LDA run on SnGeO2 (P4/nmm), (001) biaxial strain, ε_∥ = +3%, ε_⊥ = 0 (remark: without LO-TO splitting) finished: highest Γ-point phonon frequency = 520 cm⁻¹
EAM (force field) run on Ta-W compound TaW (Cmmm), biaxially strained by -1.2% in the (001) plane (remark: without LO-TO splitting) finished: highest Γ-point phonon frequency = 198 cm⁻¹
PET-OMat-S+D3(BJ) (machine-learned potential) run on BiTaCl8 (P2) (remark: without LO-TO splitting) finished: highest Γ-point phonon frequency = 396 cm⁻¹
SevenNet-l3i5 (machine-learned potential) run on PbMgSSe (P4/mmm) (remark: without LO-TO splitting) finished: highest Γ-point phonon frequency = 186 cm⁻¹
SevenNet-0 (machine-learned potential) run on ZrNbF6 (Fm-3m) (remark: without LO-TO splitting) finished: highest Γ-point phonon frequency = 487 cm⁻¹
Stillinger-Weber (force field) run on Hg6SSe5 (P3m1) (remark: without LO-TO splitting) finished: highest Γ-point phonon frequency = 334 cm⁻¹
MACE-MPA-0 (machine-learned potential) run on Ag-Pd-Sn compound AgPd2Sn (F-43m) (remark: without LO-TO splitting) finished: highest Γ-point phonon frequency = 154 cm⁻¹
PBEsol run on cadmium tin oxide (CdSnO3) (R32) (remark: without LO-TO splitting) finished: highest Γ-point phonon frequency = 614 cm⁻¹
SevenNet-0 (machine-learned potential) run on GeSi3 (R3m) (remark: without LO-TO splitting) finished: highest Γ-point phonon frequency = 394 cm⁻¹; vs lab value: Si0.75Ge0.25 (diamond-type random alloy, Fd-3m): highest zone-centre phonon = 502 cm⁻¹ (film, 300 K, Raman scattering)
r2SCAN run on rock-salt ZrN (Fm-3m) (remark: without LO-TO splitting) finished: highest Γ-point phonon frequency = 490 cm⁻¹
MEAM (force field) run on gamma-TiAl (P4/mmm) (remark: without LO-TO splitting) finished: highest Γ-point phonon frequency = 387 cm⁻¹
r2SCAN run on TiHfCN (P4/mmm), under uniaxial strain of -0.8% in the [001] direction (remark: without LO-TO splitting) finished: highest Γ-point phonon frequency = 616 cm⁻¹
SevenNet-0 (machine-learned potential) run on Lu-La-Sn compound LuLaSn6 (P4/mmm) (remark: without LO-TO splitting) finished: highest Γ-point phonon frequency = 85 cm⁻¹
PBEsol run on bismuth antimonide (BiSb) (R3m), biaxially strained by +1.5% in the (11-20) plane (remark: without LO-TO splitting) finished: highest Γ-point phonon frequency = 122 cm⁻¹
r2SCAN run on Zn2SSe (P-4m2) (remark: without LO-TO splitting) finished: highest Γ-point phonon frequency = 285 cm⁻¹
EAM (force field) run on L1₀-ordered AuAg, biaxially strained by +0.5% in the (100) plane (remark: without LO-TO splitting) finished: highest Γ-point phonon frequency = 154 cm⁻¹
SevenNet-l3i5 (machine-learned potential) run on Pb2SbTaS6 (C2/m) (remark: without LO-TO splitting) finished: highest Γ-point phonon frequency = 378 cm⁻¹
PBEsol run on hafnium oxide (HfO2) (P42/nmc), biaxially strained by -1.2% in the (001) plane (remark: without LO-TO splitting) finished: highest Γ-point phonon frequency = 700 cm⁻¹; vs lab value: unstrained HfO2 (monoclinic, P21/c): highest zone-centre phonon = 774 cm⁻¹ (highest Raman-active mode, Raman spectroscopy)
PBEsol run on WMoS2Te2, 2D form (remark: without LO-TO splitting) finished: highest Γ-point phonon frequency = 408 cm⁻¹
SevenNet-0 (machine-learned potential) run on Al2AsSb (R3m), biaxially strained by +0.8% in the (10-10) plane (remark: without LO-TO splitting) finished: highest Γ-point phonon frequency = 308 cm⁻¹
r²SCAN+rVV10 run on GeBi4Te7 (P-3m1) (remark: without LO-TO splitting) finished: highest Γ-point phonon frequency = 152 cm⁻¹
PBE run on zinc-blende CdS, (001) biaxial strain, ε_∥ = -1.5%, ε_⊥ = 0 (remark: without LO-TO splitting) finished: highest Γ-point phonon frequency = 233 cm⁻¹; vs lab value: CdS (F-43m): highest zone-centre phonon = 246 cm⁻¹ (film, 4.1 nm, 100 K, in situ resonant Raman)
SevenNet-0 (machine-learned potential) run on Al2AsP (P3m1), +3% biaxial strain in the (10-10) plane, other dimensions held (remark: without LO-TO splitting) finished: highest Γ-point phonon frequency = 350 cm⁻¹
PBE run on lithium silver chloride (Li4AgCl5) (R-3m) (remark: without LO-TO splitting) finished: highest Γ-point phonon frequency = 377 cm⁻¹
SevenNet-l3i5 (machine-learned potential) run on LaGaGe (I41md) (remark: without LO-TO splitting) finished: highest Γ-point phonon frequency = 230 cm⁻¹
PET-OMat-S (machine-learned potential) run on lanthanum telluride (LaTe3), 2D form (remark: doubtful: it relaxed to a cell whose proportions differ from the given one's by over 8%; without LO-TO splitting) finished: highest Γ-point phonon frequency = 150 cm⁻¹
r2SCAN run on magnesium zinc oxide (Mg3ZnO4) (Pm-3m) (remark: doubtful; without LO-TO splitting) finished: highest Γ-point phonon frequency = 541 cm⁻¹
MACE-MPA-0 (machine-learned potential) run on HfMoC2 (P4/mmm), on the lattice of TaMoC2 (remark: without LO-TO splitting) finished: highest Γ-point phonon frequency = 642 cm⁻¹
SevenNet-l3i5 (machine-learned potential) run on yttrium scandium tantalum oxide (YScTa2O8) (P2) (remark: without LO-TO splitting) finished: highest Γ-point phonon frequency = 792 cm⁻¹
PET-MAD-S 1.6 (machine-learned potential) run on TiSiO4 (Cmmm), biaxially strained by +1% in the (010) plane (remark: without LO-TO splitting) finished: highest Γ-point phonon frequency = 851 cm⁻¹
GFN1-xTB (tight binding) run on zinc-blende InP (F-43m) (remark: without LO-TO splitting) finished: highest Γ-point phonon frequency = 333 cm⁻¹; vs lab value: highest zone-centre phonon = 306.9 cm⁻¹ (zinc blende (B3), confocal micro-Raman)
r²SCAN+D3(BJ) run on ZrS3 (P21/m), -2% biaxial strain in the (001) plane (remark: without LO-TO splitting) finished: highest Γ-point phonon frequency = 537 cm⁻¹; vs lab value: unstrained ZrS3 (ZrSe3 type, P21/m): highest zone-centre phonon = 530 cm⁻¹ (Ag mode, S-S pair stretch, Raman)